Calculated properties

CaMn2Sb2 in P-3m1; GGA-PBEsol (remark: not the ground state; doubtful); mean atomic volume: 23.0 Å³/atom
VPdAu in Pmmm, -1% uniaxial strain along [001]; GGA-PBEsol; DOS within ~0.2 eV of EF: 0.755 states/eV per atom; energy difference ΔE with respect to the unstrained lattice: 1.122 meV/atom; σ (uniaxial, tension positive): -2.405 GPa
tetragonal Ru2Ir9Co in P4/mmm, tetragonal, -2.4% isotropic strain within the (001) plane; PET-OMat-S (machine-learned potential); energy difference ΔE with respect to the unstrained lattice: 30.94 meV/atom; average in-plane stress (tensile positive): -15.50 GPa
T-YNbO4, -1% isotropic strain within the (001) plane; PET-MAD-S 1.6 (machine-learned potential); energy difference ΔE with respect to the unstrained lattice: 2.572 meV/atom; average in-plane stress (tensile positive): -3.381 GPa
CrSn in P212121; TM (remark: doubtful: it includes the strain energy of another functional's geometry); formation enthalpy: 0.23 eV/atom
tetragonal Pd5Ag2Te in I4mm, tetragonal, under uniaxial strain of -1.2% in the [001] direction; optB88-vdW; DOS within ~0.2 eV of EF: 0.455 states/eV per atom
monoclinic C3H6N6O5 in P2_1/c, monoclinic; MACE-MPA-0+D3(BJ) (machine-learned potential); mean atomic volume: 10.5 Å³/atom [measured: volume 9.64 Å³/atom (173 K, diffraction)]
rhombohedral CaCuCl6 in R-3, rhombohedral; PBEsol+DMFT; max. long-lived d moment (PM state): 0.040 Bohr magnetons; maximum equal-time d-shell moment: 0.461 Bohr magnetons; quasiparticle mass enhancement: 1.006